DFT results

HSE06 gives tetragonal La2PdPtBi2 (P-4m2) a net moment of 0.00 μB per atom.
r²SCAN+U+rVV10 predicts that SrMn2O4 (P21/c) has an energy of formation of -2.40 eV per atom.
PBE predicts that cubic HfNbRu2 (Fm-3m) has a bulk modulus of 214 GPa.
PBE predicts that orthorhombic NbIrGe (Pnma) has a calculated band gap of 0.00 eV.
HSE06 gives Ba3ThPo2O9 (P-3m1) a calculated least direct gap of 2.12 eV, a density of 7.48 g/cm³ and an energy above competing phases of 60 meV/atom.
PBE gives L21 Au2MnIn an energy of formation of -0.08 eV per atom.
HSE06 gives tetragonal zinc indium selenide (ZnIn2Se4) (I-4) a calculated least direct gap of 1.96 eV, a density of 5.22 g/cm³ and an energy above competing phases of -19 meV/atom. When ZnIn2Se4 (I-4) is measured, the smallest direct gap is 1.82 eV (thiogallate, 300 K, optical) and the density is 5.44 g/cm³ (defect chalcopyrite).
HSEsol predicts that cubic cesium hexachlorogermanate (Cs2GeCl6) (Fm-3m) has a volume of 29.8 Å³ per atom. In experiments on it, the volume is 29.56 Å³/atom (diffraction).
r²SCAN+D3 gives cubic ZrIrSb (F-43m) a density of 10.75 g/cm³ and an energy above competing phases of -334 meV/atom.
PBEsol gives Cu2Sb-type MnAlGe (P4/nmm) a volume of 14.4 Å³ per atom. Experimentally, it has a volume of 15.15 Å³/atom (diffraction).
PBE predicts that orthorhombic indium oxyfluoride (InOF) (Fddd) has a density of 6.30 g/cm³, an energy above competing phases of -8 meV/atom and a cohesive energy of 4.18 eV/atom. Measurements on InOF (Fddd) find a density of 6.6 g/cm³.
r2SCAN predicts that orthorhombic Rb2U3O9 (Pmmm) has a net moment of 0.00 μB per atom.
r2SCAN gives orthorhombic K3CuC4 (Ibam) a calculated band gap of 2.96 eV.
r2SCAN gives hexagonal chromium(II) sulfide (CrS) (P63/mmc) a largest atomic moment of 3.34 μB, a magnetisation of 0.00 T, a size of the spin polarisation at Fermi level of 0.0 % and a lead of parallel spins over the best other order of -85 meV per magnetic atom. When CrS (C2/c) is measured, the ordered moment is 3.4 μB (for Cr, 77 K).
PBE predicts that cubic MgBeB (F-43m) has a net moment of 0.00 μB per atom.
PBE gives cubic CoNbF6 (Fm-3m) a calculated least direct gap of 0.28 eV.
r2SCAN gives orthorhombic W3MnB4 (Amm2) a bulk modulus of 311 GPa.
r2SCAN gives monoclinic Sb6O13 (Cm) an energy of formation of -1.42 eV per atom. When Sb6O13 (Fd-3m) is measured, the formation enthalpy is -2806.8 kJ/mol, or -1.5311 eV/atom (298 K).
r²SCANh predicts that monoclinic BaAl4S7 (Cm) has an energy of formation of -1.55 eV per atom.
r2SCAN gives monoclinic AgZnVO4 (Pc) a density of 4.43 g/cm³ and a cohesive energy of 4.70 eV/atom.
RPBE predicts that cubic NiZnGe (F-43m) (compare: mixture) has a volume in RPBE of 15.64 Å³ per atom and a formation energy in RPBE of -0.153 eV per atom.
r2SCAN predicts that rhombohedral magnesium silicon nitride (MgSiN2) (R-3m) has a density of 3.98 g/cm³, an energy above competing phases of 291 meV/atom and a cohesive energy of 5.07 eV/atom. Measurements on MgSiN2 (Pna21) find a density of 3.12 g/cm³ (X-ray density, X-ray powder diffraction).
r²SCAN+D4 gives rhombohedral Bi2Ge2SbTe5 (R-3m) a density of 7.03 g/cm³, an energy above competing phases of 43 meV/atom and a states at Fermi level of 0.01 per eV per atom.
r2SCAN gives monoclinic Ag3Fe5O9 (Cm) a calculated band gap of 0.83 eV.